{"formula": "PX-phase lead titanium oxide", "case": "+1.5% biaxial strain in the (001) plane", "lab value": "unstrained PbTiO3 (I4/m): a = 12.385, c = 3.82 Å (293 K, synchrotron powder diffraction); unstrained PbTiO3 (P4mm): density = 7.9 g/cm³ (single crystal)", "xc": "PBE", "unit-cell parameter a [Å]": 12.87, "lattice constant c [Å]": 3.770, "ρ [g cm⁻³]": 6.447, "nearest-neighbor distance averaged over all atoms [Å]": 1.932, "distance from oxygen to the closest atom in its first coordination shell [Å]": 1.784, "maximum first-shell O–neighbour separation r_max [Å]": 1.956}
{"formula": "monoclinic MoNb2Ti2N5", "sg": "Cm", "case": "+1.2% biaxial strain in the (001) plane", "xc": "PBEsol", "unit-cell parameter a [Å]": 10.33, "lattice constant b [Å]": 3.028, "lattice constant c [Å]": 7.416, "ρ [g cm⁻³]": 7.400, "nearest-neighbor distance averaged over all atoms [Å]": 2.112, "distance from titanium to the closest atom in its first coordination shell [Å]": 2.069}
{"formula": "wurtzite gallium(III) nitride", "sg": "P6_3mc", "case": "+3% biaxial strain in the (11-20) plane", "lab value": "unstrained GaN (P63mc): density = 6.15 g/cm³ (298 K); unstrained GaN (hexagonal, P63mc): a = 3.189, c = 5.186 Å", "xc": "PBEsol", "unit-cell parameter a [Å]": 3.242, "lattice constant c [Å]": 5.341, "ρ [g cm⁻³]": 5.860, "nearest-neighbor distance averaged over all atoms [Å]": 1.964, "distance from gallium to the closest atom in its first coordination shell [Å]": 1.964, "maximum first-shell Ga–neighbour separation r_max [Å]": 1.995}
{"formula": "trigonal Ge2SbGaTe5", "sg": "P3m1", "case": "+0.75% biaxial strain in the (0001) plane", "xc": "rev-vdW-DF2", "unit-cell parameter a [Å]": 4.224, "ρ [g cm⁻³]": 6.319, "nearest-neighbor distance averaged over all atoms [Å]": 2.934, "distance from tellurium to the closest atom in its first coordination shell [Å]": 2.796, "maximum first-shell Te–neighbour separation r_max [Å]": 3.196}
{"formula": "CaCu5-type Co5Y", "lab value": "a = 4.951, c = 3.975 Å, density = 7.618 g/cm³ (CaCu5 type, X-ray density)", "xc": "PBEsol", "unit-cell parameter a [Å]": 4.827, "lattice constant c [Å]": 3.894, "ρ [g cm⁻³]": 8.107, "nearest-neighbor distance averaged over all atoms [Å]": 2.460, "distance from yttrium to the closest atom in its first coordination shell [Å]": 2.787, "maximum first-shell Y–neighbour separation r_max [Å]": 3.101}
{"formula": "rhombohedral Ni6Co7W13", "sg": "R-3m", "xc": "PBE", "unit-cell parameter a [Å]": 4.770, "lattice constant c [Å]": 52.00}
{"formula": "tetragonal SnIn2Cu2Sb", "sg": "P-4m2", "xc": "PBEsol", "unit-cell parameter a [Å]": 4.500, "lattice constant c [Å]": 6.314, "ρ [g cm⁻³]": 7.755, "nearest-neighbor distance averaged over all atoms [Å]": 2.747, "distance from indium to the closest atom in its first coordination shell [Å]": 2.753, "maximum first-shell In–neighbour separation r_max [Å]": 2.753}
{"formula": "monoclinic PbGeCSi", "sg": "Pm", "case": "+0.5% biaxial strain in the (001) plane", "xc": "PBEsol", "unit-cell parameter a [Å]": 6.761, "lattice constant b [Å]": 3.186, "lattice constant c [Å]": 8.153, "ρ [g cm⁻³]": 6.197, "nearest-neighbor distance averaged over all atoms [Å]": 2.089, "distance from germanium to the closest atom in its first coordination shell [Å]": 2.369}
{"formula": "tetragonal bismuth antimonate", "sg": "I4_1/a", "case": "at 5 GPa", "xc": "PBE", "unit-cell parameter a [Å]": 5.338, "lattice constant c [Å]": 11.37, "ρ [g cm⁻³]": 8.089, "nearest-neighbor distance averaged over all atoms [Å]": 2.004, "distance from bismuth to the closest atom in its first coordination shell [Å]": 2.404, "maximum first-shell Bi–neighbour separation r_max [Å]": 2.475}
{"formula": "cubic AlV6Sb", "sg": "Pm-3", "case": "+1.5% biaxial strain in the (111) plane", "xc": "PBE", "unit-cell parameter a [Å]": 4.893, "ρ [g cm⁻³]": 6.446, "nearest-neighbor distance averaged over all atoms [Å]": 2.440, "distance from aluminum to the closest atom in its first coordination shell [Å]": 2.703, "maximum first-shell Al–neighbour separation r_max [Å]": 2.723, "lattice strain Δd/d_0 of the (111) planes [%]": -2.087}
{"formula": "tetragonal BiOBr", "sg": "P4/nmm", "lab value": "a = 3.92, c = 8.09 Å (PbFCl type), density = 8.08 g/cm³ (288 K)", "xc": "PBE+D3(BJ)", "unit-cell parameter a [Å]": 3.936, "lattice constant c [Å]": 8.112, "ρ [g cm⁻³]": 8.056, "nearest-neighbor distance averaged over all atoms [Å]": 2.620, "distance from bromine to the closest atom in its first coordination shell [Å]": 3.183, "maximum first-shell Br–neighbour separation r_max [Å]": 4.072}
{"formula": "monoclinic Cu2Pt", "sg": "C2/m", "case": "+1% biaxial strain in the (001) plane", "xc": "PBE", "unit-cell parameter a [Å]": 11.53, "lattice constant b [Å]": 2.751, "lattice constant c [Å]": 5.272, "ρ [g cm⁻³]": 13.22, "nearest-neighbor distance averaged over all atoms [Å]": 2.582, "distance from copper to the closest atom in its first coordination shell [Å]": 2.553}
{"formula": "tetragonal copper gallium selenide", "sg": "P4/mmm", "case": "-3% uniaxial strain along [001]", "lab value": "unstrained CuGaSe2 (chalcopyrite, I-42d): density = 5.45 g/cm³", "xc": "PBEsol", "unit-cell parameter a [Å]": 3.728, "lattice constant c [Å]": 5.010, "ρ [g cm⁻³]": 6.945, "nearest-neighbor distance averaged over all atoms [Å]": 2.505, "distance from copper to the closest atom in its first coordination shell [Å]": 2.505, "maximum first-shell Cu–neighbour separation r_max [Å]": 2.636}
{"formula": "monoclinic MnZr2Au2F14", "sg": "C2/m", "xc": "PBE+U", "unit-cell parameter a [Å]": 9.251, "lattice constant b [Å]": 6.714, "lattice constant c [Å]": 9.756, "interaxial angle β in the conventional cell [deg]": 90.30}
{"formula": "rhombohedral caesium dichloroiodide", "sg": "R-3m", "lab value": "a = 6.328, c = 12.216 Å (CsCl2I type, 299 K), density = 3.86 g/cm³", "xc": "LDA", "unit-cell parameter a [Å]": 6.002, "lattice constant c [Å]": 12.00, "ρ [g cm⁻³]": 4.398, "nearest-neighbor distance averaged over all atoms [Å]": 2.763}
{"formula": "cubic Pt2ZrLi", "sg": "Fm-3m", "case": "at 2 GPa", "xc": "r2SCAN", "unit-cell parameter a [Å]": 6.359, "ρ [g cm⁻³]": 12.61, "nearest-neighbor distance averaged over all atoms [Å]": 2.754}
{"formula": "LaFeNi4", "sg": "P-6m2", "case": "+2.25% biaxial strain in the (0001) plane", "xc": "PBEsol", "unit-cell parameter a [Å]": 5.080, "lattice constant c [Å]": 3.855, "ρ [g cm⁻³]": 8.278, "nearest-neighbor distance averaged over all atoms [Å]": 2.506, "distance from nickel to the closest atom in its first coordination shell [Å]": 2.420, "maximum first-shell Ni–neighbour separation r_max [Å]": 2.547}
{"formula": "orthorhombic ordered PbS0.2Se0.8", "sg": "Immm", "case": "+1.2% uniaxial strain along [001]", "xc": "r2SCAN", "unit-cell parameter a [Å]": 4.308, "lattice constant b [Å]": 6.139, "lattice constant c [Å]": 21.96, "ρ [g cm⁻³]": 7.911, "nearest-neighbor distance averaged over all atoms [Å]": 3.053, "distance from sulfur to the closest atom in its first coordination shell [Å]": 3.012}
{"formula": "rhombohedral AlGa2In2N5", "sg": "R3m", "xc": "LDA", "unit-cell parameter a [Å]": 3.059, "lattice constant c [Å]": 37.78, "ρ [g cm⁻³]": 7.585, "nearest-neighbor distance averaged over all atoms [Å]": 2.146, "distance from gallium to the closest atom in its first coordination shell [Å]": 2.111, "maximum first-shell Ga–neighbour separation r_max [Å]": 2.144}
{"formula": "trigonal ZrHfSe3Te", "sg": "P3m1", "case": "-0.5% biaxial strain in the (0001) plane", "xc": "r²SCAN+D3(BJ)", "unit-cell parameter a [Å]": 3.795, "lattice constant c [Å]": 12.71, "ρ [g cm⁻³]": 6.644, "nearest-neighbor distance averaged over all atoms [Å]": 2.707, "distance from selenium to the closest atom in its first coordination shell [Å]": 2.646, "maximum first-shell Se–neighbour separation r_max [Å]": 2.693}
{"formula": "trigonal ordered Si0.5Ge0.25Sn0.25", "sg": "P3m1", "case": "at 1 GPa", "xc": "PBE", "unit-cell parameter a [Å]": 4.090, "lattice constant c [Å]": 6.757, "ρ [g cm⁻³]": 4.198, "nearest-neighbor distance averaged over all atoms [Å]": 2.440, "distance from silicon to the closest atom in its first coordination shell [Å]": 2.365, "maximum first-shell Si–neighbour separation r_max [Å]": 2.553}
{"formula": "CoNi3Si4", "sg": "Pmc21", "xc": "PBE", "unit-cell parameter a [Å]": 3.239, "lattice constant b [Å]": 11.46, "lattice constant c [Å]": 5.218, "ρ [g cm⁻³]": 5.957, "nearest-neighbor distance averaged over all atoms [Å]": 2.283, "distance from silicon to the closest atom in its first coordination shell [Å]": 2.261}
{"formula": "rhombohedral FeRuBi2O6", "sg": "R3", "xc": "PBEsol", "unit-cell parameter a [Å]": 5.618, "lattice constant c [Å]": 13.29, "ρ [g cm⁻³]": 9.199, "nearest-neighbor distance averaged over all atoms [Å]": 2.069, "distance from iron to the closest atom in its first coordination shell [Å]": 1.973, "maximum first-shell Fe–neighbour separation r_max [Å]": 2.104}
{"formula": "cobalt triphosphide skutterudite", "case": "+0.75% biaxial strain in the (111) plane", "lab value": "unstrained CoP3 (skutterudite, Im-3): a = 7.706 Å, density = 4.41 g/cm³ (298 K, X-ray density)", "xc": "PBE", "unit-cell parameter a [Å]": 7.749, "ρ [g cm⁻³]": 4.336, "nearest-neighbor distance averaged over all atoms [Å]": 2.228, "distance from cobalt to the closest atom in its first coordination shell [Å]": 2.224, "maximum first-shell Co–neighbour separation r_max [Å]": 2.235, "lattice strain Δd/d_0 of the (111) planes [%]": -0.361}